DFT results

GGA-PBEsol gives Cs2Rb3AgO2Te (space group Pmm2) an isotropic shear modulus μ (Hill approximation) of 8.65 GPa, a Young's modulus (Voigt–Reuss–Hill average) of 22.82 GPa, a highest Γ-point phonon frequency of the simulation cell of 526.8 cm^-1, an energy of mixing ΔE$_{mix}$ (reference states: Cs$_{5}$AgO$_{2}$Te and Rb$_{5}$AgO$_{2}$Te, both in space group P4/mmm) of 2.714 meV atom⁻¹, a ν (Hill average) of 0.318 and an aggregate compressional wave velocity V$_{P}$ of 2.794 km s⁻¹. GGA-PBEsol gives InAl$_{2}$Y$_{6}$Cd$_{3}$ (space group Immm, No. 71) a cell volume per atom of 24.4 Å³/atom. r²SCAN predicts that Al$_{3}$BP$_{3}$As (space group Pmm2, No. 25) (+0.75% biaxial strain in the (001) plane) (remark: doubtful) has an average electronic part of the relative permittivity of 8.547 and a n$_{∞}$ (orientational average) of 2.924. optB86b-vdW gives Cu$_{2}$SrBaSb$_{2}$ (space group Imm2, No. 44) a near-Fermi-level density of states (DOS, window half-width ≈ 0.4 eV) of 0.222 states/eV per atom. LAK predicts that L12 PbPt$_{3}$ has a cell volume per atom of 18.4 Å³/atom. When it is measured, the volume is 16.71 Å³/atom (diffraction). HSE gives ZnSr$_{2}$Te$_{2}$F$_{2}$ (space group P-4m2, No. 115) a cell volume per atom of 24.2 Å³/atom. PET-OMAD-S (machine-learned potential) predicts that NbLaBa$_{2}$O$_{6}$ (space group I4/m, No. 87) (-1.6% uniaxial strain along [100]) has an E$_{strain}$ of 1.110 meV atom⁻¹ and a uniaxial stress (tension positive) of -1.416 GPa. r2SCAN+D3(BJ) gives Ga$_{2}$Tl$_{2}$Se$_{3}$Te (space group R3m, No. 160) (+2.4% biaxial strain in the (0001) plane) (remark: without LO-TO splitting) a highest Γ-point phonon frequency of 275 cm^-1. LDA gives ordered PbGe$_{0.5}$Sn$_{0.5}$ (space group P3m1, No. 156) a near-Fermi-level density of states (DOS, window half-width ≈ 0.2 eV) of 0.213 states/eV per atom. GGA-PBEsol predicts that MgGeZn$_{2}$S$_{2}$O$_{2}$ (space group Pmm2, No. 25) has a hole effective mass m$_{h}$* harmonically averaged over directions of 1.123 m_0 and a highest Γ-point phonon frequency of the simulation cell of 519.5 cm^-1. GGA-PBEsol gives Ta$_{2}$Nb$_{2}$CN$_{2}$ (space group Imm2, No. 44) a bulk resistivity at room temperature of 34.6 uOhm cm. MS0 gives Tl2SnMg2Te4 (space group C2/m) a m$_{e}$* of 0.25 m_0.